Calculated properties

DFT (PBEsol) gives CsEuS2(11-20) surface [R-3m] (film 4.1 angstroms in thickness) an electron affinity of 4.29 eV.

DFT (PBEsol) gives chalcopyrite ZnSnSb2 an elastic constant C44 of 29.64 GPa, a Poisson's ratio (Hill average) of 0.288, a longitudinal speed of sound in a polycrystal of 3.700 km/s, a transverse speed of sound in a polycrystal of 2.018 km/s and an elastic Debye temperature of 213.1 K. When it is measured, the longitudinal speed of sound is 4.028 km/s (polycrystal, 295 K, ultrasonic pulse echo), the transverse speed of sound is 2.302 km/s (polycrystal, 295 K, ultrasonic pulse echo) and the Debye temperature is 243 K (polycrystal, from elastic constants, from pulse-echo speeds of sound extrapolated to zero porosity).